{"compound": "GaAlAsSb", "space_group": "P3m1", "method": "DFT-LDA", "computed band gap [eV]": 0.33}
{"compound": "(010)-oriented Zn3S2Se surface", "space_group": "Imm2, orthorhombic", "system": "5.8 Å film", "method": "optB88-vdW", "computed band gap [eV]": 2.02}
{"compound": "monoclinic AlNbO4", "space_group": "C2/m", "system": "(001) surface, 12.3 Å film", "method": "HSE06@PBE", "computed band gap [eV]": 5.33}
{"compound": "ordered Si0.5Ge0.5", "space_group": "Pnma, orthorhombic", "method": "HSE06 hybrid DFT", "remark": "doubtful: the step to a band edge, which was taken from another method's bands, may not hold here", "computed band gap [eV]": 0.91, "experimental value": "Si0.5Ge0.5 (alloy, amorphous): optical gap = 1.43 eV (film, hydrogenated a-Si,Ge:H, about 50 at.% Ge, magnetron sputtered, Tauc plot)"}
{"compound": "SrCaTi2O6", "system": "(100) thin film, about 8 Å thick, with S for the outermost O", "method": "r²SCAN+D3(BJ)-ATM", "computed band gap [eV]": 1.63}
{"compound": "(101)-oriented RuNiSi4 surface", "space_group": "P4/mmm, tetragonal", "system": "9.5 Å film", "method": "r²SCAN+rVV10", "computed band gap [eV]": 0.00}
{"compound": "FeTi2S4", "space_group": "C2/m", "method": "DFT-LDA", "computed band gap [eV]": 0.00}
{"compound": "Ca2MgPtPd", "space_group": "Imm2, orthorhombic", "method": "GGA-PBE", "computed band gap [eV]": 0.00}
{"compound": "TiCo2Al", "space_group": "P4/mmm", "system": "(110) surface, 6.2 Å film", "method": "DFT-LDA", "computed band gap [eV]": 0.00}
{"compound": "SC16 GaAs", "space_group": "Pa-3, cubic", "method": "HSE03", "computed band gap [eV]": 0.00, "experimental value": "GaAs (zincblende, F-43m): band gap = 1.42 eV (300 K, spectroscopic ellipsometry)"}
{"compound": "Sb2STe2", "space_group": "R3m", "system": "sheet, 1 layer", "method": "DFT-LDA", "computed band gap [eV]": 0.84}
{"compound": "(110)-oriented cubic SrF2 surface", "space_group": "Fm-3m, cubic", "system": "12.2 Å film", "method": "GGA-PBEsol", "computed band gap [eV]": 5.61}
{"compound": "(010)-oriented Al3PAsSb surface", "space_group": "Cm, monoclinic", "system": "6.1 Å film", "method": "GGA-PBE", "computed band gap [eV]": 0.17}
{"compound": "ordered AlP0.5Sb0.5", "space_group": "R3m, rhombohedral", "method": "LAK", "computed band gap [eV]": 1.00}
{"compound": "Mg2Co", "space_group": "P6_222, hexagonal", "method": "r2SCAN meta-GGA", "computed band gap [eV]": 0.00}
{"compound": "(001)-oriented rock salt ScN surface", "system": "11.3 Å film", "method": "HSE03", "computed band gap [eV]": 0.84, "experimental value": "bulk ScN (Fm-3m): band gap = 0.9 eV"}
{"compound": "L10 IrV", "space_group": "P4/mmm", "system": "(110) surface, 5.8 Å film", "method": "GGA-PBE", "computed band gap [eV]": 0.00}
{"compound": "(100)-oriented ordered Hf0.5Zr0.5O2 surface", "space_group": "Pmmn, orthorhombic", "system": "3.6 Å film", "method": "HSE06@PBE", "computed band gap [eV]": 5.53}
{"compound": "Tl2InSbS4", "space_group": "I-42m", "method": "HSE06@PBE", "computed band gap [eV]": 1.61}
{"compound": "α-GeSe", "space_group": "Pnma", "method": "LDA (VWN)", "computed band gap [eV]": 0.59, "experimental value": "band gap = 1.1 eV (orthorhombic distorted rocksalt)"}
{"compound": "LiFeI4", "space_group": "C2/m, monoclinic", "method": "rev-vdW-DF2", "computed band gap [eV]": 0.00}
{"compound": "(0001)-oriented hexagonal WSi2 surface", "system": "11.1 Å film", "method": "DFT-LDA", "computed band gap [eV]": 0.00, "experimental value": "WSi2 (hexagonal, P6222): band gap = 0.4 eV (film, from temperature dependence of resistivity, resistivity versus temperature)"}
{"compound": "TlGaSeTe", "space_group": "R3m, rhombohedral", "method": "HSEsol", "computed band gap [eV]": 0.42}
{"compound": "Ga3PAs2", "space_group": "P3m1, trigonal", "method": "HSE06@PBE", "computed band gap [eV]": 1.68}
{"compound": "(11-20)-oriented YScAlN3 surface", "space_group": "P3m1, trigonal", "system": "9.5 Å film", "method": "GGA-PBE", "computed band gap [eV]": 0.94}
{"compound": "ordered Hf0.8Zr0.2Se2", "space_group": "C2/m, monoclinic", "system": "two-dimensional structure, 2 layers", "method": "r²SCAN+D3(BJ)", "computed band gap [eV]": 0.83}
{"compound": "CdCuF4", "space_group": "I4/mcm, tetragonal", "method": "r2SCAN meta-GGA", "computed band gap [eV]": 2.09}
{"compound": "GaSe", "system": "sheet", "method": "HSE06 hybrid DFT", "computed band gap [eV]": 2.75}
{"compound": "Al3PAs2", "space_group": "Imm2", "method": "HSE06@PBE", "computed band gap [eV]": 2.10}
{"compound": "(110)-oriented zinc blende CdS surface", "system": "14.4 Å film", "method": "HSE06@PBE", "computed band gap [eV]": 2.35, "experimental value": "bulk CdS (sphalerite, F-43m): band gap = 2.42 eV (298 K)"}
{"compound": "(110)-oriented half-Heusler ScNiSb surface", "system": "14.9 Å film", "method": "PBE0", "computed band gap [eV]": 0.99, "experimental value": "bulk ScNiSb (F-43m): band gap = 0.38 eV (Arrhenius fit of resistivity)"}
{"compound": "Y4BiSb3", "space_group": "Pm-3m", "method": "GGA-PBE", "computed band gap [eV]": 0.00}